[r2SCAN meta-GGA] anhydrite II (CaSO4), +1.6% uniaxial deformation along [100]: electron effective mass = 0.53 electron masses
[DFT (PBEsol)] BaCaNb2O6 (P4/mmm), +0.75% uniaxial strain along [100]: volume = 13.1 Å³ per atom
[r2SCAN+rVV10] ZrVN2 (P-6m2), on the lattice of ZrTiN2 (remark: doubtful): mean Fermi velocity = 2.867 10⁵ m/s
[r2SCAN meta-GGA] cubic LuRu3C (Pm-3m): lattice constant a = 4.106 Å, density = 11.76 g/cm³, mean distance to the nearest neighbour = 2.223 Å, shortest distance from Lu to its first shell of neighbours = 2.903 Å, longest distance from Lu to its first shell of neighbours = 2.903 Å; vs experiment: a = 4.106 Å (powder)
[PET-MAD-S 1.6 (machine-learned potential)] orthorhombic Li8SiGeO8 (Amm2), +0.5% uniaxial deformation along [010]: energy relative to the unstrained cell = 0.109 meV/atom, uniaxial stress, positive in tension = 0.764 GPa
[PBE+U] orthorhombic PtNiV2O6 (Pbam): magnetic moment = 0.42 μB per atom
[r2SCAN meta-GGA] NiAs (F-43m): density of states within about 0.2 eV of the Fermi level = 0.753 states/eV per atom, mean Fermi velocity = 7.021 10⁵ m/s
[HSE06 hybrid DFT] CrPSe4, sheet, in-plane εxx = εyy = +3%: ionization energy = 6.15 eV
[PET-MAD-S 1.6+D3(BJ) (machine-learned potential)] Ga5P3Sb2 (R3m) (remark: without LO-TO splitting): highest zone-center phonon = 383 cm⁻¹
[DFT (PBEsol)] orthorhombic CsCNS (Pnma), shear strain of +1.2% between the [010] and [001] directions: mean distance to the nearest neighbour = 1.785 Å, shortest distance from C to its first shell of neighbours = 1.192 Å, longest distance from C to its first shell of neighbours = 1.192 Å
[DFT (PBEsol)] orthorhombic Ni2AuSn (Cmcm): longest distance from Sn to its first shell of neighbours = 3.046 Å
[HSE06 hybrid DFT] BeZn3Te4 (P3m1), +5.4% shear strain between [1-100] and [0001]: calculated smallest direct gap = 2.488 eV
[r2SCAN meta-GGA] rhombohedral VCo3GeSi3 (R3) (remark: doubtful: it includes the strain energy of another functional's geometry): formation energy = -0.26 eV per atom
[vdW-DF] WMoS4 (P-6m2), -1.2% biaxial strain in the (0001) plane: hole mass (harmonic mean over directions) = 0.910 m_e, energy relative to the unstrained cell = 4.557 meV/atom, mean in-plane stress, positive in tension = -3.150 GPa
[Stillinger-Weber (force field)] rhombohedral Cd5ZnS6 (R3), -1% biaxial strain parallel to (0001): energy relative to the unstrained cell = 2.050 meV/atom, mean in-plane stress, positive in tension = -1.375 GPa
[PET-OMAD-S (machine-learned potential)] orthorhombic NbTi3Si8 (Pmm2): volume = 14.1 Å³ per atom